Calculated properties

Y2SiS [I41/amd], neutral S interstitial, 32-atom cell | DFT-LDA | electronic DOS in a window of about ±0.4 eV centered on the Fermi energy 0.262 states/eV per atom
HgAsP [#160] | r²SCAN | bulk modulus B 24 GPa
V4Rh(010) slab [#12], film 8.3 angstroms in thickness | optB88-vdW (remark: doubtful: it includes the strain energy of another functional's geometry) | γ_surf 2.73 J m⁻²
AgCu2GaS4(010) slab [#31], film 12.7 angstroms in thickness | DFT-LDA | electronic DOS in a window of about ±0.2 eV centered on the Fermi energy 0.737 states/eV per atom
ordered GaP0.8Sb0.2(100) slab [#82], film 8.8 angstroms in thickness | HSE | computed E_gap 1.66 eV
ordered Sn0.375Ge0.625Se [#8] | DFT-LDA (remark: doubtful: it includes the strain energy of another functional's geometry) | heat of formation -0.28 eV atom⁻¹
BaCoSeSO8 [Cm] | PBEsol+SOC | maximum site-projected spin moment 2.595 μ_B | maximum absolute local orbital moment 0.127 μ_B
ZrIrGa2 [#63] | HISS | electronic DOS in a window of about ±0.4 eV centered on the Fermi energy 0.337 states/eV per atom
titanium disulphide [#87], neutral sulfur-site vacancy (VS) (site 2 of 2), cell size N_atoms = 36 | r²SCAN (remark: doubtful: the moment doesn't fit the electron count, so bands are partly filled on this k-mesh) | total magnetic moment per cell 1.333 μ_B | maximum site-projected spin moment 0.402 μ_B
B1 hafnium(III) nitride, cobalt substituting for hafnium (CoHf), 1/16 substitution | r²SCAN | cell parameter a 4.497 Å | mean distance between the dopant and its 6 nearest neighbours 2.260 Å | volumetric strain based on volume per atom -0.932 %
MoIr5(110) slab [#12], film 10.4 angstroms in thickness | MS-PBEl | workfunction 5.25 eV
Ti3VC2N2(010) slab [#12], film 4.5 angstroms in thickness | r2SCAN+D3(BJ) | workfunction 3.72 eV
ScHf5N5 [#2], neutral hafnium-site vacancy (VHf) (site 3 of 3), cell size N_atoms = 33 | optB88-vdW | electronic DOS in a window of about ±0.4 eV centered on the Fermi energy 0.318 states/eV per atom
LaCrS3 [#62], phosphorus substituting for sulfur (PS) (next to 2 Cr), 1/24 substitution | r2SCAN+rVV10 | substitution energy 2.23 eV
Ba2CaNbO6 [#12] | MACE-MPA-0 (machine-learned potential) (remark: without LO-TO splitting) | highest Γ-point phonon frequency 681 cm-1
carborundum [#136] | DFT-LDA | volume per atom 10.6 Å³ per atom [experiment: SiC (R3m): volume 10.34 Å³/atom (diffraction)]
Zr2Nb2CN [P4mm] | vdW-DF3-opt2 | electronic DOS in a window of about ±0.4 eV centered on the Fermi energy 0.740 states/eV per atom
LiMgFeO3 [C2], neutral Fe vacancy, 36-atom cell | PBEsol+SOC | total magnetic moment per cell 1.99 μ_B | maximum site-projected spin moment 3.729 μ_B | maximum absolute local orbital moment 0.030 μ_B
Zn2SnSe4 [#111] | HSE | heat of formation -0.64 eV atom⁻¹
ScRh4Ga3 [#166], nickel substituting for rhodium (NiRh) (8-fold site), 1/16 substitution | r²SCAN | electronic DOS in a window of about ±0.4 eV centered on the Fermi energy 0.348 states/eV per atom
ZrTaCo4 [#216] | BEEF-vdW | total magnetic moment per atom 0.27 μB per atom
SrAuCuSi2 [#119], zinc substituting for copper (ZnCu), 1/5 substitution | r²SCAN | substitution energy -0.08 eV
Mg3Zn2 [Immm], (100) surface, 4.4 Å film | HSE03 | computed E_gap 0.00 eV
YNb2Fe2 [#139], neutral antisite niobium on the iron sublattice (NbFe), 25-atom cell, μi = μi(pure element) | PET-OMat-S (machine-learned potential) | defect formation enthalpy ΔHf 1.61 eV
GeCu2O4 [#15], gold substituting for copper (AuCu), 1/8 substitution | r²SCAN | cell parameter a 7.914 Å | unit cell dimension b 7.923 Å | cell length c 6.429 Å | mean distance between the dopant and its 4 nearest neighbours 2.080 Å | volumetric strain based on volume per atom 6.008 %
MgBeSe2 [#156] | PBE0@PBE | computed E_gap 4.35 eV
ZnIn2SeS3 [#8] | HSE | heat of formation -0.74 eV atom⁻¹
Sr3Mg2 [P4/mbm], Zr substituting for Sr (4-fold site), 1 in 18 | mBEEF (remark: doubtful: it includes the strain energy of another functional's geometry) | substitution energy 2.16 eV
beta-trilithium tantalate | r2SCAN+D3(BJ)-ATM | heat of formation -2.75 eV atom⁻¹
magnesium dicarbide [#136], titanium substituting for magnesium (TiMg), 1/16 substitution | r2SCAN+rVV10 | total magnetic moment per cell 2 μ_B | maximum site-projected spin moment 1.118 μ_B
HfNi4Si2 [#136], neutral antisite nickel on the silicon sublattice (NiSi), 28-atom cell, μi = μi(pure element) | HSE (remark: doubtful: it includes the strain energy of another functional's geometry) | defect formation enthalpy ΔHf 2.36 eV
Ti3VFe4(110) slab [#123], film 4.1 angstroms in thickness | r²SCAN (remark: doubtful) | workfunction 4.36 eV